Simulation summary

Task: estimate the PBEsol result for the V-Pb compound V₂Pb in I4/mmm (constrained to the V₂Sn lattice).
Answer: near-Fermi-level density of states (DOS, window half-width ≈ 0.2 eV) 0.662 states/eV per atom and mean Fermi velocity ⟨v_F⟩ 2.990 10⁵ m/s

Task: estimate the PBEsol result for calcium ferrite-type CaAl₂O₄ in Pnma (at a pressure of 16 GPa).
Answer: hole effective mass (harmonic mean over directions) 1.282 m_e

Task: estimate the optB88-vdW result for C₂₆H₂₀N₂O₄S₄ in C2/c.
Answer: calculated smallest valence-to-conduction band gap at the same k-point 1.207 eV

Task: estimate the HSE06 result for CsH (cesium hydride) in Pm-3m ((111)-plane biaxial strain: +2%).
Answer: calculated VBM–CBM gap 3.56 eV
In experiments on CsH (Fm-3m), the band gap is 4.4 eV (at zero pressure).

Task: estimate the HSE06 result for Ba₂WO₅ (barium tungsten oxide) in Pnma ((001)-plane biaxial strain: +0.5%).
Answer: a-axis length 7.481 Å, unit-cell parameter b 5.756 Å, c lattice constant 11.47 Å, density ρ 7.240 g/cm^3, average nearest-neighbour interatomic distance 2.087 Å and smallest first-neighbour distance of barium 2.601 Å
Experimentally, Ba2WO5 (Pnma) has a = 7.383, b = 5.714, c = 11.47 Å (single crystal, single-crystal X-ray diffraction, on the paper's own axes).

Task: estimate the HSE06 result for TiCr₂AlC₂ (titanium chromium aluminum carbide) in P6₃/mmc (uniaxial [0001] strain of +2%, laterally clamped).
Answer: net magnetization 0.74 μ_B/atom

Task: estimate the r2SCAN+rVV10 result for the Ti-Al compound Ti₃Al in P6₃/mmc (shear strain of +3.6% between the [1-100] and [0001] directions).
Answer: energy relative to the unstrained structure 4.585 meV/atom and shear stress component 2.475 GPa

Q: What does r2SCAN give for SnHg₂Zn₃Se₆ (tin mercury zinc selenide) in C2?
A: The volume per atom is 21.7 Å^3/atom.

Q: What does PET-OMAD-S (machine-learned potential) give for GeSiC in Ima2?
A: The formation energy per atom is 0.47 eV per atom.

Q: What does HSE06 give for Ba₂ZrO₂Se₂ in I4/mmm?
A: The formation energy per atom is -2.66 eV per atom.

Task: estimate the PET-OMat-S (machine-learned potential) result for In₃GaBP₅ in R3m.
Answer: VRH shear modulus G 30.06 GPa, VRH-averaged elastic modulus E 78.45 GPa, elastic stiffness constant C11 96.74 GPa, elastic stiffness constant C12 51.53 GPa, elastic stiffness constant C13 40.00 GPa and elastic stiffness constant C33 153.9 GPa

Q: What does rev-vdW-DF2 give for FeWO₄Cl in Pmmn (parallel spin configuration)?
A: The a-axis length is 6.719 Å, the unit-cell parameter b is 6.719 Å, the c lattice constant is 5.349 Å, the density ρ is 4.664 g/cm^3 and the average nearest-neighbour interatomic distance is 1.877 Å.

Task: estimate the MACE-MPA-0 (machine-learned potential) result for Ba₂Ca₂As₂O in I4/mmm (remark: without LO-TO splitting).
Answer: ω_max(Γ) 305 cm⁻¹

Task: estimate the PBEsol result for RbCdBiBr₆ (rubidium cadmium bismuth bromide) in P312.
Answer: elastic stiffness constant C33 9.21 GPa, elastic stiffness constant C44 5.07 GPa, VRH Poisson's ratio 0.333, v_L (polycrystal) 1.998 km/s, v_t (polycrystal) 1.000 km/s and Debye temperature derived from elastic moduli 99.44 K

Q: What does HSE06 give for V2Au in C2/m (+1% biaxial strain in the (100) plane)?
A: The calculated VBM–CBM gap is 0.00 eV.

Q: What does r2SCAN give for Zr6ZnSb2 in P-62m?
A: The near-Fermi-level density of states (DOS, window half-width ≈ 0.2 eV) is 0.538 states/eV per atom.

Task: estimate the LDA result for Cu₂ZnO₄ (copper zinc oxide) in I4₁/a ((001)-plane biaxial strain: -2.4%).
Answer: calculated smallest valence-to-conduction band gap at the same k-point 0.613 eV

Task: estimate the MACE-MPA-0 (machine-learned potential) result for the Sc-Ni-Al compound Sc₂NiAl₃ in R-3m.
Answer: formation energy per atom -0.59 eV per atom

Q: What does HSE06 give for Zn6S2Te3Se in P1 (at 4 GPa)?
A: The longest S bond length in the first coordination shell is 2.353 Å and the ΔV/V_0 is -5.893 %.

Task: estimate the PET-OMAD-S (machine-learned potential) result for the Ca-Zn-Cu-In compound Ca₄ZnCu₅In₂ in Amm2.
Answer: formation energy per atom -0.21 eV per atom

Task: estimate the HSE12s result for C₅H₆N₂S₅ in P-1.
Answer: calculated VBM–CBM gap 1.88 eV

Q: What does WC give for NbRuCoGa in F-43m (on the lattice of NbRuCoAl)?
A: The net magnetization is 0.25 μ_B/atom.

Task: estimate the MS0 result for Sr2VInAl2S8 in P-42m (remark: doubtful: it includes the strain energy of another functional's geometry).
Answer: formation energy per atom -1.47 eV per atom

Q: What does PBEsol give for Cs₂NpCl₆ (cesium neptunium chloride) in Fm-3m (remark: doubtful: the differences between the cells may be largely numerical noise or rounding)?
A: The elastic stiffness constant C11 is 14.38 GPa and the elastic stiffness constant C12 is 8.07 GPa.